Simulation summary

When neutral V(Cr) in spinel CdCr₂Se₄ (Fd3̄m) (28-atom cell, μi = μi(pure element)) is calculated with DFT-PBEsol, the defect formation energy is 2.80 eV. We ran DFT-r2SCAN on monoclinic Sb₂BiBrI₂ (P2₁) (remark: doubtful: it relaxed to a cell whose proportions differ from the given one's by over 8%) and found that its volume is 36.3 Å^3/atom. Experimentally, undoped AlN (P63mc) has a band gap of 6.28 eV. We ran DFT (LDA) on Ge substituting for Al in wurtzite AlN (P63mc) (1 in 18) (remark: doubtful: the moment doesn't fit the electron count, so bands are partly filled on this k-mesh) and found that its calculated width of the largest electronic gap close to EF is 3.432 eV and its calculated energy of the lowest unoccupied state relative to the highest occupied state is 0.000 eV. We ran DFT-PBEsol on the (110) surface of tetragonal SrPdPtAs₂ (P4/nmm) (8.9 Å thin film) and found that its N(E) within ~0.2 eV of EF is 0.450 states/eV per atom. We ran DFT-PBEsol on neutral V(Ce) in hexagonal CeNiAs (P6₃/mmc) (simulation box of 24 atoms) and found that its total spin magnetic moment of the cell is 3.538 μ_B and its largest on-site spin moment is 0.467 μ_B. Measurements on NbC (Fm-3m) find a volume of 11.16 Å³/atom (diffraction). When rock-salt NbC is calculated with DFT-PBEsol, the volume is 11.0 Å^3/atom. We ran r²SCAN+D4 on the (010) surface of rhombohedral Mg₂Zn₃Te₅ (R3m) (6.6 Å thin film) and found that its specific surface energy is 0.41 J/m2. We ran DFT-PBEsol on Ga(Ge) (site 1 of 2) in monoclinic SnGe₂Si₃N₈ (Pm) (1 of 4 replaced) and found that its unit-cell edge length a is 7.956 Å, its b is 3.052 Å, its unit-cell parameter c is 7.954 Å, its mean dopant–neighbour distance over the 4 closest atoms is 1.894 Å and its atomic volume change ΔΩ/Ω0 is 0.930 %. When B20 FeSi is calculated with CHGNet 0.3.0 (machine-learned potential), the volume is 10.9 Å^3/atom. When Cl(O) (site 3 of 3) in orthorhombic Ta₂O₅ (Cmmm) (1 of 20 replaced) is calculated with DFT-PBE, the substitutional energy is 3.49 eV. When orthorhombic GaAl₄P₅ (Imm2) is calculated with MACE-MPA-0+D3(BJ) (machine-learned potential), the G_VRH is 43.02 GPa, the E_VRH is 112.6 GPa, the Poisson's ratio (Voigt–Reuss–Hill average) is 0.309, the hardness (Vickers, empirical estimate) is 6.496 GPa, the polycrystalline longitudinal elastic wave velocity vl is 7.538 km/s and the aggregate shear-wave velocity VS is 3.964 km/s. In the lab, KCl (Fm-3m) shows a formation enthalpy of -436.75 kJ/mol (298.15 K). We ran PBE+D4 on B2 KCl (remark: doubtful: it includes the strain energy of another functional's geometry) and found that its formation enthalpy is -1.98 eV/atom. When hexagonal ScNb (P6̄m2) is calculated with MACE-MPA-0 (machine-learned potential), the volume is 20.4 Å^3/atom. We ran DFT-r2SCAN on the (112̄0) surface of trigonal Ga₂AlAsSb₂ (P3m1) (8.5 Å thin film) and found that its specific surface energy is 0.56 J/m2. When hexagonal Mg₂Pd₃O₈ (P6₃mc) is calculated with DFT-PBEsol, the unit-cell edge length a is 6.054 Å and the unit-cell parameter c is 9.043 Å. When the (100) surface of orthorhombic TiMoSi₂ (Imm2) (7.7 Å thin film) is calculated with DFT (LDA), the work function φ is 4.10 eV. We ran DFT-PBEsol on Si(C) in trigonal HfZr₂CN₂ (P3̄m1) (1 of 4 replaced) and found that its substitutional energy is 3.58 eV. We ran HSE06@PBE on the (010) surface of orthorhombic YTlBr₄ (Cmmm) (15.7 Å thin film) and found that its calculated direct gap Eg,dir is 4.244 eV. We ran r²SCAN+D3(BJ) on a 2D slab of monoclinic HfSnSe₄ (P2/m) (1-layer-thick film) and found that its cleavage energy is 0.30 J/m2. Experimentally, Bi4Se3 (R-3m) has a volume of 30.08 Å³/atom (diffraction). We ran PBE+D3(BJ) on Bi4Se3 (C2/m) and found that its volume is 29.8 Å^3/atom. When orthorhombic Sc₂AlN₃ (Cmcm) is calculated with DFT (LDA), the unit-cell edge length a is 4.365 Å, the b is 12.76 Å, the unit-cell parameter c is 4.342 Å, the density ρ is 4.363 g cm⁻³, the mean nearest-neighbour distance is 2.074 Å and the shortest interatomic distance is 2.002 Å. We ran BLYP on the (112̄0) surface of rhombohedral ZnGeN₂ (R3m) (8.1 Å thin film) (remark: doubtful: it includes the strain energy of another functional's geometry) and found that its specific surface energy is 1.04 J/m2. We ran DFT-PBEsol on the (010) surface of NbW3 (Cmmm) (4.5 Å film) and found that its mean nearest-neighbour distance is 2.591 Å, its film thickness measured between the outermost atomic centers is 2.368 Å and its shortest interatomic distance is 2.529 Å. When Pb(Bi) in anti-ThCr2Si2-type La₂BiO₂ (1 of 5 replaced) is calculated with DFT-PBEsol, the N(E) within ~0.4 eV of EF is 0.210 states/eV per atom. When Br substituting for S (site 3 of 5) in Ta2Mo2S5Te3 (Cm) (1 in 10) is calculated with PBE+D3(BJ), the unit-cell edge length a is 26.52 Å, the b is 3.271 Å, the unit-cell parameter c is 5.814 Å, the mean dopant–neighbour distance over the 3 closest atoms is 2.644 Å and the atomic volume change ΔΩ/Ω0 is 1.570 %. When the (112̄0) surface of rhombohedral Al₅PAs₃Sb (R3m) (4.0 Å thin film) is calculated with revTPSS, the ionisation energy is 5.70 eV. We ran DFT-PBE on the (010) surface of orthorhombic RhCo₂ (Immm) (9.0 Å thin film) and found that its magnetization M is 1.56 Bohr magnetons per atom. In the lab, WTe2 (Pmn21) shows a work function of 4.9 eV ((001) face, laser ARPES). When a 2D slab of orthorhombic WTe₂ (2-layer) is calculated with DFT (LDA), the work function φ is 4.64 eV. We ran DFT-PBE on the (112̄0) surface of rhombohedral YInAl₂N₄ (R3m) (4.7 Å thin film) and found that its calculated direct gap Eg,dir is 1.062 eV. We ran PET-OMat-S (machine-learned potential) on the (112̄0) surface of NiAs-type LaI (8.0 Å thin film) and found that its specific surface energy is 0.49 J/m2. When a 2D slab of WMoTe₄ is calculated with DFT-PBE, the electron affinity is 3.61 eV. We ran DFT-PBE on the (111) surface of LuGa3 (Pm-3m) (4.9 Å film) and found that its work function φ is 3.51 eV.